Simulation summary

MgRhPdZn (space group F-43m, no. 216) by WC -> average volume per atom 14.1 Å^3/atom
In2AlBAs4 (space group Amm2, no. 38) by PBEsol -> average volume per atom 22.7 Å^3/atom
ordered Sc0.2In0.6Al0.2N (space group R3m, no. 160), +2% uniaxial strain parallel to [1-100] by r2SCAN -> average volume per atom 14.4 Å^3/atom
MgAuGa (space group F-43m, no. 216) by HSE06 -> average volume per atom 20.1 Å^3/atom; vs measured: MgAuGa (P-62m): volume 17.62 Å³/atom (296 K, diffraction)
Y2AlN3 (space group Immm, no. 71) by PBEsol -> average volume per atom 12.5 Å^3/atom
SiO2 (space group P1) by rigid-ion Morse (force field) -> average volume per atom 17.9 Å^3/atom; vs measured: volume 14.74 Å³/atom (diffraction)
Heusler Zr2TiAl by HSE06 (remark: doubtful) -> average volume per atom 20.0 Å^3/atom
NaCl-type MgSe, under 6 GPa pressure by r2SCAN -> average volume per atom 18.9 Å^3/atom
ordered BaS0.5Te0.5 (space group P4/mmm, no. 123) by r²SCAN+rVV10 -> average volume per atom 38.3 Å^3/atom
ordered Mg0.5Zn0.5CN2 (space group R-3m, no. 166), 1/1 SL by LDA -> average volume per atom 10.4 Å^3/atom
ordered BeSn0.5Si0.5P2 (space group I-4, no. 82), +2% (001) biaxial strain by r2SCAN -> average volume per atom 18.7 Å^3/atom
TiSiC2 (space group P-4m2, no. 115) by PBEsol -> average volume per atom 11.6 Å^3/atom
SiC (space group Pmm2) by r2SCAN -> average volume per atom 10.9 Å^3/atom; vs measured: SiC (R3m): volume 10.35 Å³/atom (diffraction)
rhombohedral Ca3SiO5, +0.5% uniaxial strain parallel to [0001] by r2SCAN -> average volume per atom 13.7 Å^3/atom; vs measured: unstrained Ca3SiO5 (R3m): volume 13.10 Å³/atom (diffraction)
NaLiHg2I6 (space group Cm) by r2SCAN -> average volume per atom 38.5 Å^3/atom
B8 AlAs, +2% uniaxial strain parallel to [0001] by GFN1-xTB (tight binding) (remark: doubtful: it relaxed to a cell whose proportions differ from the given one's by over 8%) -> average volume per atom 16.9 Å^3/atom; vs measured: unstrained AlAs (F-43m): volume 22.67 Å³/atom (diffraction)